Simulation summary

| Formula | Symmetry | System | Functional | Remark | Result | lab value |
|---|---|---|---|---|---|---|
| Li2SrBaSb2 | P-3m1, trigonal | - | GW (G₀W₀@r2SCAN) | - | theoretical band gap 1.6 eV | - |
| CdBe4S5 | P3m1, trigonal | - | SevenNet-0 (machine-learned potential) | - | volume 16 Å³/atom | - |
| Ba2InGaO5 | Cm | +1% biaxial strain in the (001) plane, other dimensions held | r2SCAN | - | electron effective mass 0.34 m_e | - |
| Ba2FeIr4Ge3 | P-4m2 | - | PBEsol | - | density of states within about 0.2 eV of the Fermi level 0.626 states/eV per atom; spin polarisation near the Fermi level -37.98 %; largest spin moment on one atom 2.896 μB | - |
| AuRbCl4 | C2/c, monoclinic | - | SCAN | doubtful: it includes the strain energy of another functional's geometry | formation energy -1.2 eV/atom | formation enthalpy = -614 kJ/mol (isoperibol solution calorimetry) |
| Sb5Ga2P6As | R3m, rhombohedral | - | PBEsol | - | volume 28 Å³/atom | - |
| β-acetonitrile (C2H3N) | - | under 3 GPa | HSE12 | - | electron effective mass 0.95 m_e | - |
| C7H10O5 | P1, triclinic | - | r2SCAN+rVV10 | doubtful | electron effective mass 4.81 m_e | - |